| Crystal | Space group | System | Theory | Remark | top zone-centre optical mode [1/cm] | observed |
|---|---|---|---|---|---|---|
| Ta$_{2}$RuIrO$_{8}$ | Cmmm, No. 65 | - | SevenNet-0 (machine-learned potential) | without LO-TO splitting | 691 | - |
| hcp Zn | P63/mmc | +1% uniaxial strain along [0001] | PET-OMat-S (machine-learned potential) | doubtful: it relaxed to a cell whose proportions differ from the given one's by over 8%; without LO-TO splitting | 163 | unstrained Zn (hcp, P63/mmc): highest zone-centre phonon 4.57 THz (80 K, Γ3+ mode) |
| Mg$_{6}$O$_{5}$S | P2/m, No. 10 | - | MACE-MPA-0 (machine-learned potential) | without LO-TO splitting | 559 | - |
| AlN | - | - | DFT (LDA) | without LO-TO splitting | 730 | AlN (F-43m): highest zone-centre phonon 646 cm⁻¹ (film, infrared spectroscopic ellipsometry) |
| wurtzite GaSb | P6$_{3}$mc, No. 186 | +1.12% shear deformation between [1-100] and [11-20] | DFT-PBEsol | without LO-TO splitting | 220 | GaSb (F-43m): highest zone-centre phonon 226 cm⁻¹ (by Raman scattering, on a bulk sample) |
| CuInSn | I4mm, No. 107 | - | PET-OMat-S (machine-learned potential) | without LO-TO splitting | 115 | - |
| La$_{2}$CdSiO$_{6}$ | P4/mmm, No. 123 | - | MACE-MPA-0 (machine-learned potential) | without LO-TO splitting | 998 | - |
| Ag3Au3Sn2 | P-6m2 | - | MACE-MPA-0 (machine-learned potential) | without LO-TO splitting | 126 | - |
| wurtzite GaAs | P6$_{3}$mc, No. 186 | - | DFT-PBEsol | without LO-TO splitting | 264 | GaAs (P63mc): highest zone-centre phonon 267 cm⁻¹ (nanostructure, Raman scattering at room temperature) |
| RbPb2PBr2 | P-6m2 | - | DFT-PBEsol | without LO-TO splitting | 206 | - |
| Sn$_{3}$Ge$_{2}$Si | P3m1, No. 156 | - | PET-OMat-S (machine-learned potential) | without LO-TO splitting | 349 | - |
| Pb$_{3}$S$_{2}$Se | P-3m1, No. 164 | - | SevenNet-0 (machine-learned potential) | without LO-TO splitting | 221 | - |
| MgS | F-43m | - | DFT-PBE | without LO-TO splitting | 325 | MgS (Fm-3m): highest zone-centre phonon 240 cm⁻¹ (infrared spectroscopy) |
| ScTiInC | P-6m2, No. 187 | - | PET-OMat-S (machine-learned potential) | without LO-TO splitting | 524 | - |
| MgCoF4 | Cmmm | - | DFT-PBEsol | without LO-TO splitting | 508 | - |
| ordered Si$_{0.5}$Sn$_{0.5}$ | Fm-3m, No. 225 | -1.5% (001) biaxial strain | DFT-PBE | without LO-TO splitting | 210 | - |
| ordered Sn$_{0.5}$Ge$_{0.5}$O | P4/nmm, No. 129 | +1.5% (001) biaxial strain | DFT (LDA) | without LO-TO splitting | 538 | - |
| LiHgC$_{12}$ | P6/mmm, No. 191 | - | GFN1-xTB (tight binding) | without LO-TO splitting | 1427 | - |
| C15 NaAu$_{2}$ | - | -1.5% (001) biaxial strain | PET-MAD-S 1.6 (machine-learned potential) | without LO-TO splitting | 204 | - |
| RuIr | P-6m2, No. 187 | -1.2% (0001) biaxial strain | CHGNet 0.3.0 (machine-learned potential) | without LO-TO splitting | 146 | - |
| Hg$_{7}$S$_{4}$Se$_{3}$ | R3m, No. 160 | - | PET-OMAD-S+D3(BJ) (machine-learned potential) | without LO-TO splitting | 282 | - |
| ordered AlSe$_{0.5}$S$_{0.5}$ | R3m, No. 160 | in the unit cell of Ga$_{2}$SeS | PET-OMat-S+D3(BJ) (machine-learned potential) | without LO-TO splitting | 466 | - |
| LiAgCl$_{2}$ | R-3m, No. 166 | ε_[1-100] = -0.8%, uniaxial | optB88-vdW | without LO-TO splitting | 291 | - |
| ZrAl$_{3}$ | I4/mmm, No. 139 | in the unit cell of TiAl$_{3}$ | DFT (LDA) | without LO-TO splitting | 391 | - |
| Ir3Ni3Cd8 | C2/m | - | SevenNet-0 (machine-learned potential) | without LO-TO splitting | 196 | - |
| Al2AsSb | P-4m2 | on the lattice of Ga2AsSb | RPBE+D3 | without LO-TO splitting | 356 | - |
| Hf$_{2}$ZrSSe$_{5}$ | P3m1, No. 156 | +1.6% (0001) biaxial strain | PBE+D3(BJ) | without LO-TO splitting | 302 | - |
| SrZr$_{3}$O$_{6}$ | P4/mmm, No. 123 | - | MACE-MPA-0 (machine-learned potential) | without LO-TO splitting | 743 | - |
| BaTi$_{2}$SnO$_{6}$ | P4/mmm, No. 123 | - | DFT-PBEsol | without LO-TO splitting | 699 | - |
| ordered Zr$_{0.5}$Ti$_{0.5}$NbN$_{2}$ | R3m, No. 160 | - | PET-OMat-S (machine-learned potential) | without LO-TO splitting | 536 | - |
| α-LiAlO2 | R-3m | +1.6% uniaxial strain along [1-100] | vdW-DF-C09 | without LO-TO splitting | 715 | - |
| ordered W$_{0.5}$Mo$_{0.5}$O$_{3}$ | P4cc, No. 103 | -1.5% (100) biaxial strain | DFT-PBEsol | without LO-TO splitting | 1043 | - |